Simulation summary

We ran r2SCAN on L12 MnPd3 (Pm-3m) and found that its volume is 14.8 Å³ per atom. Experiment gives MnPd3 (I4/mmm) a volume of 14.83 Å³/atom (diffraction).
When ZrNb3Al2C2 (Cm) is calculated with r2SCAN, the volume is 15.1 Å³ per atom.
We ran HSEsol on monoclinic Cu2CdSiSe3S (Cm) and found that its volume is 21.1 Å³ per atom.
When Ti6CN2 (C2/m) is calculated with r2SCAN, the volume is 12.6 Å³ per atom.